Computed values

compound & space group & system & observed & theory & remark & result \\
\hline
AgCaAs & P6₃/mmc & - & - & PBE & doubtful: it includes the strain energy of another functional's geometry & ΔHf -0.73 eV/atom \\
PbMg₂ & Fm3̄m & - & - & WC & doubtful & density of states within about 0.2 eV of the Fermi energy 0.086 states/eV per atom \\
Al₄Ni₂PtRu & R3̄m & - & - & LDA & doubtful: it includes the strain energy of another functional's geometry & ΔHf -0.72 eV/atom \\
Ge₈SSe₇ & Pm & - & - & HSE06@PBE & - & theoretical lowest direct band-gap energy E_dir 1.504 eV \\
GaN & Fm3̄m & constrained to the AlN lattice & unstrained GaN (2H, P63mc): band gap = 3.39 eV (direct) & HSE06 & - & theoretical band-gap energy 2.97 eV \\
Ti₈C₅ & R3̄m & - & - & GFN1-xTB (tight binding) & - & volume per atom 11.8 Å3/atom \\
Co₈NbTaTi₂ & R3m & - & - & PBEsol & - & lattice parameter a 4.662 Å; lattice constant c 22.83 Å; density ρ 9.749 g/cm^3; mean distance to the closest neighbouring atom 2.432 Å; shortest center-to-vertex distance in the Co coordination polyhedron 2.309 Å; first-shell Co bond distance (max.) 2.811 Å \\
Mo3ReS5Se3 & P3m1 & +0.8% biaxial strain in the (0001) plane & - & PBE+D3(BJ) & - & strain perpendicular to the (0001) plane -0.293 % \\
VTiO₄ & I4̄m2 & - & - & LAK & - & theoretical band-gap energy 0.00 eV \\
In3GaP4 & Cm & -0.5% biaxial strain in the (100) plane & - & PBE & - & hole effective mass (harmonic mean over directions) 0.145 m0; strain energy 0.580 meV per atom; mean in-plane stress σ∥ (positive = tensile) -0.703 GPa \\
Heusler AlNi₂Ti & - & - & - & PBE & - & density of states within about 0.2 eV of the Fermi energy 0.875 states/eV per atom; average Fermi velocity 3.032 10⁵ m/s \\
Cs2AuCuO2 & C2/m & - & - & PBEsol & - & theoretical band-gap energy 1.17 eV \\
CdNi₃Ge₄S₈ & Pm & - & - & r²SCAN & doubtful & density of states within about 0.4 eV of the Fermi energy 0.391 states/eV per atom; near-EF spin polarization -24.68 %; largest single-site spin moment (m_max) 1.002 Bohr magnetons \\
cubic SnSrO₃ & - & - & - & PBE & - & ΔHf -2.15 eV/atom \\
Cu2InGaSe4 & I-4 & +4.5% uniaxial strain along [001] & - & vdW-DF & - & volume per atom 26.6 Å3/atom \\
MoW₃GeSi₇ & Amm2 & - & - & PBE & - & density of states within about 0.4 eV of the Fermi energy 0.153 states/eV per atom \\
Al₂Mg₃Pd₃ & Pmm2 & - & - & r²SCAN & - & theoretical band-gap energy 0.00 eV \\
beta-AlGaO₃ & - & uniaxial [100] strain of +0.8% & - & PBEsol & - & volume per atom 10.1 Å3/atom \\
SiS₂ & P4₂/nmc & - & - & LDA & - & total-energy difference E − E_I4̄2d 42.75 meV per atom \\
Sc3AlN4 & Cmmm & - & - & r²SCAN & without LO-TO splitting & highest Γ-point phonon frequency 710 cm-1 \\
AlGa₃P₃Sb & Pmm2 & - & - & HSEsol & - & theoretical band-gap energy 1.42 eV \\
TiHf₂S₆ & - & 2D sheet, ε_biax = -0.5% in plane & - & PBEsol & - & strain energy 0.738 meV per atom; mean in-plane stress (σxx + σyy)/2 (negative in compression) -0.508 N/m \\
Sc2AsPO8 & I-4m2 & +3% uniaxial strain along [100], other dimensions held & - & PBE & - & mean distance to the closest neighbouring atom 1.736 Å; shortest center-to-vertex distance in the P coordination polyhedron 1.561 Å; first-shell P bond distance (max.) 1.566 Å \\
Li3N & P6/mmm & - & C44 = 17 GPa (acoustic slopes of measured phonon dispersion curves), Debye temperature = 670 K (alpha, hexagonal, single crystal, calorimetric, heat-pulse relaxation calorimetry) & PET-OMAD-S+D3(BJ) (machine-learned potential) & - & elastic modulus C44 19.47 GPa; νH 0.231; longitudinal wave velocity of the polycrystalline aggregate 8.909 km s⁻¹; S-wave velocity of the polycrystalline material 5.268 km s⁻¹; θD from elastic constants 800.9 K \\
AlGaAsSb & R3m & - & - & PET-OMat-S (machine-learned potential) & - & elastic modulus C44 28.25 GPa \\
Au3Cu3Bi2 & Amm2 & - & - & LDA & - & ΔHf 0.10 eV/atom \\
Ta₂ZrN₃ & I4/mmm & - & - & MACE-MPA-0 (machine-learned potential) & - & volume per atom 11.5 Å3/atom \\
Sr2HfTiO6 & I4/m & - & - & r²SCAN & doubtful: it includes the strain energy of another functional's geometry & ΔHf -3.60 eV/atom \\
AlB2-type VB2 & P6/mmm & - & - & BLYP & without LO-TO splitting & highest Γ-point phonon frequency 866 cm-1 \\
CdYKN₂ & P4̄m2 & - & - & PET-MAD-S 1.6 (machine-learned potential) & - & volume per atom 22.6 Å3/atom \\
SbIn & C2/m & - & SbIn (F-43m): volume = 33.98 Å³/atom (diffraction) & PBE+D3(BJ) & - & volume per atom 26.4 Å3/atom \\
Ge₂Sb₂Se₅ & Cm & - & - & PBE & - & ΔHf -0.22 eV/atom \\